compound  symmetry  system  functional  remark  result  experiment
LiScF4  R-3m  -  PBE  -  Voigt–Reuss–Hill shear modulus 22.76 GPa; Young's modulus (Voigt–Reuss–Hill average) 60.95 GPa; C11 134.1 GPa; C12 54.42 GPa; C13 36.10 GPa  -
ordered W0.25Mo0.75Te2  Pmm2  -2% biaxial strain parallel to (010)  rev-vdW-DF2  -  energy difference ΔE with respect to the unstrained lattice 9.815 meV/atom; mean biaxial stress (tension positive) -3.166 GPa  -
antiperovskite Co3SnC  Pm-3m  -1.2% biaxial strain parallel to (001)  PBEsol  -  magnetization M 0.29 μB/atom  -
cubic LaAlO3  -  under uniaxial strain of -1% in the [110] direction  GW (G0W0 from PBE)  -  calculated direct band gap 4.830 eV  unstrained LaAlO3 (R-3c): band gap = 5.6 eV (single crystal, optical measurement)
ordered Sn0.5Ge0.5S1.75Se0.25  P3m1  at p = 2 GPa  PBE+D3(BJ)  -  change in cell volume -5.287 %  -
Au3CuSn4  P2/m  -3% uniaxial strain along [001]  PBEsol  -  average volume per atom 21.3 Å³ per atom  -
ScInAl4N6  Cm  -  PBE  -  effective mass of electrons 0.31 m0  -
NbZrSi2O8  I-4  -  r2SCAN+rVV10  doubtful  D(E) averaged from about 0.4 eV below to about 0.4 eV above EF 0.235 states/eV per atom  -
SnSSe  -  2D form  PBEsol  -  calculated energy gap 0.83 eV  -
jadeite (NaAlSi2O6)  -  -0.75% biaxial strain parallel to (001)  r²SCAN  doubtful  harmonic average of the effective mass of holes over crystal directions 2.700 m0  -
MnFePtCo  Pmmm  +1% biaxial strain in the (100) plane  PBE  -  average volume per atom 12.8 Å³ per atom  -
TiVO4  Cmmm  -  SevenNet-0 (machine-learned potential)  -  average volume per atom 10.5 Å³ per atom  -
ordered Ga0.5Al0.5As0.5P0.5  Cm  -  GFN1-xTB (tight binding)  -  average volume per atom 22.2 Å³ per atom  -
ordered W0.5Mo0.5C  Pmm2  -  PW91  -  D(E) averaged from about 0.2 eV below to about 0.2 eV above EF 0.191 states/eV per atom; mean carrier speed at the Fermi energy 4.897 10⁵ m/s  -
Mn2ReCSn  P4/mmm  biaxially strained by +1% in the (001) plane, cell otherwise fixed  PW91  -  D(E) averaged from about 0.2 eV below to about 0.2 eV above EF 0.744 states/eV per atom; spin polarization near EF -6.78 %; largest on-site spin moment 1.613 Bohr magnetons  -
WMoS3Se  P3m1  -  PBE+D3(BJ)  -  lattice parameter along the a axis 3.182 Å; lattice parameter c 24.53 Å; calculated density 7.026 g/cm3; average distance from each atom to its closest neighbor 2.426 Å; minimum first-shell coordination distance d_min of W 2.406 Å; maximum first-shell W–neighbour separation r_max 2.526 Å  -
ZnSe  -  +2.4% biaxial strain parallel to (001)  WC  -  average volume per atom 23.3 Å³ per atom  unstrained ZnSe (F-43m): volume = 22.76 Å³/atom (diffraction)
Ta2O5  Cmmm  -1.2% biaxial strain parallel to (001)  HSE06@PBE  -  calculated direct band gap 4.507 eV  unstrained Ta2O5 (Amm2): band gap = 4.0 eV (powder, diffuse reflectance)
antifluorite Rb2O  Fm-3m  -  LAK  -  calculated energy gap 1.65 eV  -
Mo3ReS8  P-6m2  at p = 1.5 GPa  vdW-DF  -  calculated energy gap 0.00 eV  -
W5Ge3  P63/mcm  -  r²SCAN  -  D(E) averaged from about 0.4 eV below to about 0.4 eV above EF 0.655 states/eV per atom  -
anhydrite (CaSO4)  Cmcm  +1.6% uniaxial strain along [100]  PBEsol  -  energy difference ΔE with respect to the unstrained lattice 0.844 meV/atom; uniaxial stress σ (positive in tension) 1.728 GPa  -
CsCl-type TiCo  -  -  LDA  doubtful  average volume per atom 12.2 Å³ per atom  -
NiCu3  Pmmm  -3.6% biaxial strain parallel to (001)  LDA  -  D(E) averaged from about 0.2 eV below to about 0.2 eV above EF 0.479 states/eV per atom; mean carrier speed at the Fermi energy 5.291 10⁵ m/s  -